Computed values

Q: What does HSE06+D3(BJ) give for AsS (C2/m)?
A: The volume is 22 Å³ per atom.
Experiment gives AsS (P21/c) a volume of 24.99 Å³/atom (293 K, diffraction).

Q: What does MACE-MPA-0 (machine-learned potential) give for Mg4Zn4TeSSe6 (No. 8)?
A: The volume is 26 Å³ per atom.